First-principles data

Zn2InSb2 in I4/mmm
functional: HSE
calculated bandgap: 0.00 eV

Co3Pd in Pmmn
functional: PBEsol+SOC
net spin moment: 1.39 μB per atom

6H-Ba3SrTa2O9, +1.6% biaxial strain in the (0001) plane
functional: HSE
volume: 16.8 Å³ per atom
measured: unstrained Ba3SrTa2O9 (P63/m): volume 16.35 Å³/atom (diffraction)

Al2TeSe in P-6m2
functional: r²SCAN+D3(BJ)
directionally averaged hole effective mass (harmonic mean): 0.434 mₑ

Ga7AlAs2Sb6 in Pm, +0.8% biaxial strain in the (001) plane
functional: GGA-PBEsol
E(ε) − E(0): 0.800 meV atom⁻¹
average in-plane stress (tensile positive): 0.613 GPa

Fe8Pt6CoPd in P-1, at 5 GPa
functional: HSE
electronic density of states near the Fermi level (within about 0.4 eV): 0.209 states/eV per atom
spin polarization near E_F: -19.81 %
maximum local spin moment: 3.558 μ_B

CrGeAl2 in I4/mmm, at 5 GPa
functional: r²SCAN
calculated bandgap: 0.00 eV

Sr2In6Ga in P-3m1
functional: MACE-MPA-0 (machine-learned potential)
elastic stiffness constant C44: 12.06 GPa
Voigt-Reuss-Hill Poisson ratio ν_VRH: 0.342
longitudinal sound velocity v_l (polycrystalline): 2.799 km/s
shear sound speed (polycrystalline): 1.371 km/s
θ_D^el: 150.5 K

Ta4TiSSe9 in R3m
functional: r²SCAN+rVV10
E_form: -1.01 eV atom⁻¹

LaTiAl2O6 in P4/mmm, on the lattice of LaYAl2O6
functional: HSE
maximum local spin moment: 0.947 μ_B

GeSeTe in P1
functional: r²SCAN+rVV10
remark: doubtful
directionally averaged hole effective mass (harmonic mean): 0.601 mₑ

W in Pm-3n, -1.5% uniaxial strain along [110], other dimensions held
functional: MS1
remark: doubtful
electronic density of states near the Fermi level (within about 0.2 eV): 0.348 states/eV per atom

TiMn2Fe5 in I4/mmm, at 2.5 GPa
functional: DFT-LDA
remark: doubtful
volume: 10.3 Å³ per atom

Bi3Sb2Se2 in C2/m
functional: r²SCAN
volumetric mass density: 7.527 g/cm³
average nearest-neighbour interatomic distance: 2.896 angstrom
unit-cell edge length a: 14.90 angstrom
length of lattice vector b: 4.332 angstrom
cell parameter along the c axis: 7.473 angstrom
β (conventional cell): 109.8 degrees

Sb2Ga3As5 in Imm2
functional: revTPSS
electron band mass: 0.18 mₑ

KC2N2I in C2/m, +1% uniaxial strain along [010]
functional: PET-OMat-S+D3(BJ) (machine-learned potential)
volume: 24.5 Å³ per atom

Zr2SnTiTe8 in C2/m, +3% biaxial strain in the (001) plane
functional: v2-sregTM
electronic density of states near the Fermi level (within about 0.4 eV): 0.439 states/eV per atom

VRuCoAl in P4mm
functional: GGA-PBEsol
E_form: -0.46 eV atom⁻¹

Cu2ZnGeS3Te in P1, at 2 GPa
functional: GGA-PBEsol
volume: 19.7 Å³ per atom

Ba2LuRuO6 in P4/mmm
functional: PBEsol+DMFT
largest long-lived d-shell local moment in the paramagnetic state: 2.297 μ_B
highest instantaneous on-site magnetic moment of the d electrons: 2.636 μ_B

zirconium(IV) molybdate in P-3m1, +2% uniaxial strain along [1-100], other dimensions held
functional: HSE06+D3
average nearest-neighbour interatomic distance: 1.774 angstrom
shortest Zr–neighbor distance in the first coordination shell: 2.080 angstrom
distance from zirconium to the furthest atom in its first coordination sphere: 2.089 angstrom

NiZr4N5 in I4/m
functional: r²SCAN+rVV10
net spin moment: 0.16 μB per atom

Ga3N2As in R32
functional: rVV10
electron band mass: 0.18 mₑ

URuSb2 in P4/nmm
functional: r²SCAN
electronic density of states near the Fermi level (within about 0.2 eV): 0.659 states/eV per atom
spin polarization near E_F: 34.79 %
maximum local spin moment: 2.301 μ_B

CuGaSiSe4 in Ama2
functional: GGA-PBEsol
E_form: -0.39 eV atom⁻¹

TiNi2Pd in P4/mmm
functional: DFT-LDA
electronic density of states near the Fermi level (within about 0.2 eV): 0.582 states/eV per atom
average Fermi velocity: 1.778 10⁵ m/s

LaAlSiO5 in C2/c
functional: DD-r²SCANH
strong-absorption onset (α = 10 μm⁻¹): 8.841 eV
reflectance at 589 nm: 6.928 %
index of refraction n for 589 nm light: 1.714
extinction coefficient k at 589 nm: 0.000
index of refraction n for 193 nm light: 1.849
extinction coefficient k at 193 nm: 0.000

Mg8SSe7 in P3m1
functional: GGA-PBEsol
directionally averaged hole effective mass (harmonic mean): 0.689 mₑ

Sr2CaNAs in Imma
functional: BLYP+D3
E_form: -1.39 eV atom⁻¹

AuCuCoSn in Ama2
functional: GGA-PBEsol
E_form: 0.03 eV atom⁻¹

Sc3Y2Ga2N7 in R3m, at 12 GPa
functional: r²SCAN
dilatation ΔV/V: -5.251 %

Co3Ga in Pm-3m, -2% biaxial strain in the (001) plane
functional: GGA-PBEsol
orbital magnetic moment μ_L of the most magnetic species: 0.082 μ_B
E(ε) − E(0): 3.398 meV atom⁻¹
average in-plane stress (tensile positive): -2.763 GPa